Calculations on a Ga5AlN6(10-10) slab (P31m) (film thickness 4.8 Å) with vdW-DF-C09 (remark: doubtful: it includes the strain energy of another functional's geometry) yield a specific surface energy of 2.22 J/m². Calculations on a TeO2(001) slab (P43212) (film thickness 5.6 Å) with PBEsol yield an electron affinity χ of 4.87 eV. With PBEsol, we obtain for hafnium-site zirconium in HfNb2CN2 (P-3m1) (1 out of 4) a cell length a of 3.145 Å, a cell parameter along the c axis of 7.709 Å, an average bond length at the dopant site (6 nearest neighbors) of 2.250 Å and a per-atom volume change ΔV/V0 of 0.220 %. With PBE, we obtain for a CaHfO2F2(11-20) slab (R3m) (film thickness 3.7 Å) an ionization energy of 5.80 eV. With PBE+D3(BJ), we obtain for Al4B4N4As3P (P-6m2) (remark: doubtful) an elastic constant C44 of 9.67 GPa and a Poisson's ratio (Voigt–Reuss–Hill average) of 0.248. Calculations on hafnium-site yttrium in Hf3GeO8 (P-43m) (1 out of 6) with AM05 (remark: doubtful) yield a net spin magnetization integrated over the cell of 0.002 μ_B and a largest on-site spin moment of 0.000 μ_B. Calculations on ordered Sr2Mg0.5Zn0.5N2 (Cmmm) with r2SCAN yield a cell volume per atom of 19.6 A^3/atom. Calculations on a neutral monovacancy in W (Im-3m) (32-atom supercell, referenced to the pure elements) with PET-OMat-S (machine-learned potential) yield a defect formation enthalpy ΔHf of 3.28 eV. When W (bcc, Im-3m) is measured, the vacancy formation energy is 3.6 eV (quenching). Calculations on MoTeSe (C2/m) with GLLB-SC (remark: doubtful) yield an average electron effective mass of 0.61 m₀. Calculations on the (10-10) surface of wurtzite CdTe (P63mc) (4.0 Å film) with HSE06@PBE yield a calculated Eg of 2.48 eV. Experimentally, CdTe (wurtzite, P63mc) has a band gap of 1.53 eV (nanostructure, micro-photoluminescence). With r2SCAN, we obtain for zirconium-site tungsten in ordered Hf0.25Zr0.5Ti0.25N (P4/mmm) (dopant: W, 12.5%) an electronic density of states near the Fermi level (within about 0.4 eV) of 0.366 states/eV per atom. Calculations on a GaAlO3(11-20) slab (R3c) (film thickness 9.9 Å) with PBE yield an electron affinity χ of 4.89 eV. With PET-OMat-S+D3(BJ) (machine-learned potential), we obtain for a 2D sheet of ordered In0.5Ga0.5Se (Pm) (1L nanosheet) a cleaving energy of 0.29 J/m². Calculations on PdInSn (P3m1) with PBE yield a cell volume per atom of 22.1 A^3/atom. With HSE03, we obtain for a 2D sheet of CrSBr (Pmmn) (2 ML) an ionization energy of 6.79 eV. Calculations on a 2D sheet of NbWSe4 (C2/m) (2 ML) with r2SCAN+rVV10 yield an electronic density of states near the Fermi level (within about 0.2 eV) of 0.499 states/eV per atom. With HSE03, we obtain for indium-site cadmium in ordered In0.25Ga0.75S (P3m1) (1 out of 4) (remark: doubtful) a net spin magnetization integrated over the cell of 0.500 μ_B and a largest on-site spin moment of 0.041 μ_B. Calculations on zinc-blende HgSe (F-43m) with PBEsol yield a cell length a of 6.138 Å, a ρ_calc of 8.029 g cm⁻³, an average distance from each atom to its closest neighbor of 2.658 Å and an average nearest-neighbor distance around Se (CN = 4) of 2.658 Å. When it is measured, a = 6.085 Å (zincblende, 300 K) and the density is 8.21 g/cm³ (cubic, 298 K). Calculations on oxygen-site chlorine (site 1 of 2) in BaZrO3 (P4/mmm) (+1.5% equibiaxial strain parallel to (001), Cl doping level 5.56%) with PBE yield a cell length a of 4.300 Å, a cell parameter along the c axis of 4.241 Å, an average bond length at the dopant site (2 nearest neighbors) of 2.438 Å and a per-atom volume change ΔV/V0 of 0.910 %. Calculations on Sn (Ia-3) with PBEsol yield an electronic density of states near the Fermi level (within about 0.2 eV) of 0.295 states/eV per atom. With PBE, we obtain for ZnHfO3 (R3c) a cell volume per atom of 11.9 A^3/atom. With PBEsol, we obtain for arsenic-site tin in PbAs2O6 (P-31m) (1 out of 6) a calculated largest spacing between adjacent energy levels near the Fermi level of 1.979 eV and a calculated energy of the lowest unoccupied state relative to the highest occupied state of 0.000 eV. Calculations on the (010) surface of Nb2VSn (Ama2) (11.0 Å film) with PBE yield an electron work function of 4.43 eV. With HSEsol, we obtain for a sheet of HfZrSeSO4 a calculated Eg of 1.82 eV. With rev-vdW-DF2, we obtain for a 2D sheet of α-GeSe (1L nanosheet) an average distance from each atom to its closest neighbor of 2.542 Å, a thickness excluding van der Waals radii of 2.589 Å, a cell length a of 3.958 Å and a unit-cell parameter b of 4.242 Å. With LDA, we obtain for a MgSiO3(001) slab (C2/m) (film thickness 22.1 Å) (remark: doubtful: it includes the strain energy of another functional's geometry) a specific surface energy of 2.01 J/m². Calculations on selenium-site arsenic in NaLaOSe (R3m) (1 out of 13) with r2SCANh yield a calculated largest spacing between adjacent energy levels near the Fermi level of 1.520 eV, a calculated energy of the lowest unoccupied state relative to the highest occupied state of 1.003 eV, a net spin magnetization integrated over the cell of 1 μ_B and a largest on-site spin moment of 0.339 μ_B. With PBEsol, we obtain for a CsCNO(100) slab (Pnma) (film thickness 3.9 Å) an electron affinity χ of 1.34 eV. With PBEsol, we obtain for Co2Al3 (C2/m) a formation energy per atom of -0.38 eV per atom. With PBEsol, we obtain for silicon-site aluminum in ordered Ge0.875Si0.125 (P3m1) (1 out of 4) (remark: doubtful) an energy of substitution of 0.24 eV. Calculations on a NiAs-type PtSb(10-10) slab (P63/mmc) (film thickness 11.0 Å) with PBE yield an electronic density of states near the Fermi level (within about 0.2 eV) of 0.455 states/eV per atom. With PBEsol, we obtain for an InAl2P2As(11-20) slab (P3m1) (film thickness 6.0 Å) an electron affinity χ of 4.97 eV.